Simulation summary

Within r2SCAN, Zr2V2WRe [C2/m] is found to have a formation energy per atom of -0.3 eV atom⁻¹. TiMoSi₄ (titanium molybdenum silicide) [Amm2] was studied in PET-MAD-S 1.6 (machine-learned potential), where its V/N equals 14 A^3/atom. Within PBE+D3(BJ), Sb1 Sc1 Se2 Te1 [P2/m] is found to have a density of 5.630 g/cm^3, a nearest-neighbor distance averaged over all atoms of 2.743 Å, a lattice parameter along the a axis of 7.003 Å, a unit-cell parameter b of 3.985 Å, a length of lattice vector c of 9.864 Å and a β (conventional cell) of 104.3 degrees. C1 Pb2 Si1 [Pmm2] (-1.2% uniaxial strain along [001]) was studied in rev-vdW-DF2, where its lattice parameter along the a axis equals 3.176 Å, its unit-cell parameter b equals 3.588 Å, its length of lattice vector c equals 8.190 Å, its density equals 8.085 g/cm^3, its nearest-neighbor distance averaged over all atoms equals 2.244 Å and its shortest Pb nearest-neighbour distance equals 2.421 Å. K3 Na1 O6 Te2 [P3̄] (-3.6% biaxial strain in the (0001) plane) was studied in PBE+D3(BJ), where its orientationally averaged effective hole mass (harmonic average) equals 2.110 mₑ. Experimentally, Mg1 O3 Si1 (Pbca) at ambient pressure has a volume of 10.41 Å³/atom (diffraction). Within PET-OMAD-S (machine-learned potential), Mg1 O3 Si1 [C2/m] (at 6 GPa) is found to have a V/N of 10 A^3/atom. TaNbO5 [P2/m] (+2.25% biaxial strain in the (001) plane) was studied in PBE (remark: doubtful), where its orientationally averaged effective hole mass (harmonic average) equals 6.155 mₑ. Mg5S3Te2 [R3m] was studied in r2SCAN, where its lowest ω_opt(Γ) (< 0 if imaginary) equals 30.49 cm-1. HfTiGe2O8 [Cm] was studied in PBE (remark: doubtful), where its effective mass of electrons equals 3.66 mₑ. Within PBE, Ba₂SnTiO₆ (barium tin titanium oxide) [Amm2] (+1.5% uniaxial strain along [001]) is found to have a calculated Eg^dir of 2.733 eV. In₅GaN₆ (indium gallium nitride) [P31m] (+3% uniaxial strain along [1-100]) was studied in LDA, where its V/N equals 15 A^3/atom. SrCaZr₂O₆ (strontium calcium zirconium oxide) [Cmmm] was studied in PBE, where its V/N equals 14 A^3/atom. CdZn2Se3 [Cm] (Imm2 order) was studied in HSE06@PBE, where its calculated band-gap energy equals 1.7 eV. Within rigid-ion Morse (force field), Zn4GeSiO8 [I-4] (+1.5% uniaxial strain along [100]) is found to have a strain energy of 0.530 meV per atom and a uniaxial tensile stress (negative in compression) of 0.974 GPa. HfWO5 [I4mm] was studied in PBE, where its effective mass of electrons equals 0.47 mₑ. Within rVV10, NbWS₄ (niobium tungsten sulfide) [P6̄m2] is found to have a V/N of 19 A^3/atom.